Calculated properties

Ga₅In₃TeSe₇ (Cm, No. 8), (100) biaxial strain, ε = +1.6% by HSE06@PBE → calculated minimum direct band gap 0.732 eV
GeC, 2D sheet, uniaxial ε = +1.6% along the shortest lattice translation by GGA-PBEsol → calculated minimum direct band gap 2.059 eV
2H-WSe₂, shear strain of +1.5% between the [11̄00] and [0001] directions by PBE+D3(BJ) → calculated minimum direct band gap 1.561 eV [observed: unstrained WSe2 (2H, P63/mmc): smallest direct gap = 1.78 eV (single crystal, 117 K, A exciton series limit, n = 2 to 5, thickness above 200 nm, exciton absorption series)]
HfSSe (P2/m, No. 10) by GW (G0W0@PBE) → calculated minimum direct band gap 1.392 eV
As₂Se₃, 2D sheet, uniaxial ε = -2.4% along the shortest lattice translation by GGA-PBEsol → calculated minimum direct band gap 0.946 eV
Cd₂Zn₂Se₃Te (P3m1, No. 156) by HSE06@PBE → calculated minimum direct band gap 1.350 eV
polar orthorhombic ZrO₂ by LDA → calculated minimum direct band gap 3.864 eV [observed: ZrO2 (monoclinic, P21/c): smallest direct gap = 5.3 eV (electron energy loss spectroscopy)]
Zn₄S₃O (Cm, No. 8) by vdW-DF2 → calculated minimum direct band gap 0.624 eV
defect chalcopyrite ZnGa2Se4 (I-4), +3% biaxial strain in the (001) plane by HSE06@PBE → calculated minimum direct band gap 2.036 eV [observed: unstrained ZnGa2Se4 (defect chalcopyrite, I-4): band gap = 2.2 eV (298 K, approximate)]
MoSSe (P-6m2), +0.75% biaxial strain in the (0001) plane by GFN1-xTB (tight binding) (remark: doubtful: it relaxed to a cell whose proportions differ from the given one's by over 8%) → calculated minimum direct band gap 0.503 eV
TiHfO₄ (Pc, No. 7), +0.75% strain applied along the [001] axis by HSE06 → calculated minimum direct band gap 5.050 eV
hexagonal LaCl₃ by HSE06 → calculated minimum direct band gap 5.688 eV [observed: optical gap = 6.53 eV (10 K, luminescence excitation spectrum)]
MgZnTe2 (P3m1), +1.6% biaxial strain in the (0001) plane by HSE03 → calculated minimum direct band gap 1.921 eV
berlinite AlPO₄ (P3₁21, No. 152), (0001) biaxial strain, ε = -2% by PBE+D3(BJ) → calculated minimum direct band gap 5.667 eV
ZnCdMg₆O₈ (P2/m, No. 10), (010) biaxial strain, ε = +0.5% by HSE06@PBE → calculated minimum direct band gap 4.364 eV
Hf₂SrPbO₆ (P6̄m2, No. 187), in the unit cell of PbSrPt₂O₆ by r²SCAN → calculated minimum direct band gap 3.098 eV
SnSi5 (Imm2), -1% biaxial strain in the (001) plane by mBJ → calculated minimum direct band gap 1.060 eV
Al₄P₂BiSb (Pmm2, No. 25), uniaxially strained by +2.4% along [010], zero transverse strain by PBE0 → calculated minimum direct band gap 1.426 eV
Ge₃Si (P3m1, No. 156) by AM05 (remark: doubtful: the gap is so narrow that the bands may be crossed or inverted) → calculated minimum direct band gap 0.019 eV
Ge₂Sb₄Se₃Te₅ (R3m, No. 160) by HSEsol (remark: doubtful: the step to a band edge, which was taken from another method's bands, may not hold here) → calculated minimum direct band gap 0.269 eV
wurtzite AlSb, (101̄0) biaxial strain, ε = +2% by rSCAN → calculated minimum direct band gap 1.234 eV [observed: unstrained AlSb (zincblende, F-43m): smallest direct gap = 2.22 eV]
GaInN₂ (P3m1, No. 156) by GGA-PBE → calculated minimum direct band gap 0.205 eV [observed: In0.5Ga0.5N (alloy, wurtzite, P63mc): band gap = 1.75 eV (film, 295 K, optical absorption)]
TiLaNO₂ (Pmma, No. 51), at a pressure of 5 GPa by LDA → calculated minimum direct band gap 0.612 eV
zinc blende ZnS (F4̄3m, No. 216), (001) biaxial strain, ε = +3% by HSE06@PBE → calculated minimum direct band gap 3.132 eV [observed: unstrained ZnS (sphalerite, F-43m): band gap = 3.54 eV (298 K)]
Ge₃Si₃N₈ (Imm2, No. 44), (001) biaxial strain, ε = +2% by PBE0@PBE → calculated minimum direct band gap 3.982 eV
LiKH₂O₂ (Pm, No. 6), (100) biaxial strain, ε = -2% by GGA-PBEsol → calculated minimum direct band gap 3.018 eV
MgZnO2 (P4/nmm) by HSE06@PBE → calculated minimum direct band gap 4.321 eV [observed: MgZnO2 (alloy, P63mc): band gap = 4.5 eV (film)]
calcite-type ZnCO₃ by HSE06@PBE → calculated minimum direct band gap 6.581 eV
Cs2PdC2 (P-3m1), at 1 GPa by GGA-PBE → calculated minimum direct band gap 1.802 eV
Pb2SeSO6 (Pm), -1% biaxial strain in the (010) plane by GGA-PBEsol → calculated minimum direct band gap 2.927 eV
Al₆GaInN₈ (Pm, No. 6), +1.2% strain applied along the [010] axis by HSE06@PBE → calculated minimum direct band gap 3.816 eV
SrCaZr2O6 (Cmmm) by HSE06@PBE → calculated minimum direct band gap 5.270 eV